DFT results

Formula & Symmetry & Case & experimental value & Method & Remark & Result \\
\hline
GaBNAs & P-6m2 & -1% uniaxial strain along [11-20] & - & LDA & - & volume 15.4 Å3/atom \\
MoReSe4 & P-6m2 & - & - & rVV10 & - & formation energy per atom -0.30 eV/atom \\
Sc$_5$AlN$_6$ & C2/m & - & - & r2SCAN & - & calculated minimum direct band gap 1.048 eV \\
Al$_2$Cu & P$\bar{3}$m1 & +1.5% uniaxial strain along [1-100], other dimensions held & - & PBEsol & without LO-TO splitting & highest-frequency Γ mode without LO–TO splitting 340 cm^-1 \\
14H-SiC & P3m1 & +2% biaxial strain in the (0001) plane & unstrained SiC (P3m1): volume 10.35 Å³/atom (diffraction) & Tersoff (force field) & - & volume 10.5 Å3/atom \\
Cs2SnCdI6 & P4/m & - & - & PBE & - & volume 46.2 Å3/atom \\
Cs2RbI3 & I4/mmm & +3% uniaxial strain along [001] & - & PBE & without LO-TO splitting & highest-frequency Γ mode without LO–TO splitting 63 cm^-1 \\
NbMoSe$_4$ & Cm & +1.5% uniaxial strain along [100] & - & GFN1-xTB (tight binding) & - & density of states within about 0.2 eV of the Fermi energy 0.701 states/eV per atom; E$_{strained}$ − E$_{unstrained}$ 0.850 meV atom⁻¹; applied uniaxial stress (σ > 0 for tension) 1.090 GPa \\
PNbS$_4$ & I$\bar{4}$ & - & - & PBEsol & - & cell length a 5.587 Å; lattice constant c 9.461 Å; mass density 2.835 g cm⁻³; average nearest-neighbour interatomic distance 2.165 Å; shortest P nearest-neighbour distance 2.135 Å; d$_{max}$ from P to its first coordination shell 2.135 Å \\
HfZrN2 & P-3m1 & P-3m1 order with 12% unlike pairs & - & PBE & - & volume 11.9 Å3/atom \\
ordered AlP$_{0.5}$Sb$_{0.5}$ & P3m1 & - & - & HSE06 & - & calculated minimum direct band gap 0.920 eV \\
PbSn$_3$S$_4$ & R$\bar{3}$m & at 4.5 GPa & - & r2SCAN & - & calculated band gap 0.00 eV \\
TaNbS2Se2 & - & sheet, +2% uniaxial strain along a shortest lattice vector & - & PBEsol & - & cell length a 3.446 Å; b-axis length 5.822 Å; average nearest-neighbour interatomic distance 2.499 Å; thickness between the outermost atoms 3.372 Å; shortest Ta nearest-neighbour distance 2.449 Å; d$_{max}$ from Ta to its first coordination shell 2.590 Å \\
WSe$_3$ & P4/nmm & - & - & LDA & doubtful: it includes the strain energy of another functional's geometry & formation energy per atom 0.30 eV/atom \\
GaB$_2$N$_3$ & R32 & - & - & r2SCAN+D3(BJ) & - & calculated band gap 1.09 eV \\
Fe3Ni3Si2 & Pmmm & +1% biaxial strain in the (100) plane & - & PBE & - & volume 11.2 Å3/atom \\